DFT results

DFT-HSE06 predicts that GaVO4 (gallium vanadium oxide) (Cmcm, no. 63) has a calculated minimum direct band gap of 4.844 eV.

r2SCAN0 gives Hg2S4SeZn3 (R3m, no. 160) (lattice parameters set to Cd2Zn3S4Se values) a calculated minimum direct band gap of 2.184 eV.

HSE06+D3 predicts that gamma′-GaSe (R-3m, no. 166) (under biaxial strain of -3% in the (0001) plane) has a calculated minimum direct band gap of 2.560 eV, a ΔE vs. the undeformed cell of 17.64 meV per atom and an average in-plane normal stress (+ tensile, − compressive) of -4.106 GPa. Experimentally, unstrained GaSe (hexagonal layered) has a smallest direct gap of 2.2 eV.

evGW0@r2SCAN gives Al4As4MgSe (R3m, no. 160) a calculated minimum direct band gap of 2.894 eV.

rSCAN gives ScNaS2 (scandium sodium sulfide) (R-3m, no. 166) a calculated minimum direct band gap of 2.801 eV.

DFT-r2SCAN gives KAgTiF6 (P312) a calculated minimum direct band gap of 2.959 eV.

DFT-r2SCAN predicts that Cu2MgSe4Si (I-42m, no. 121) has a calculated minimum direct band gap of 1.239 eV.

r2SCAN+D3(BJ) gives SiP (R-3m) (+2% biaxial strain in the (0001) plane) a calculated minimum direct band gap of 1.857 eV. In experiments on unstrained SiP (Cmc21), the band gap is 1.71 eV.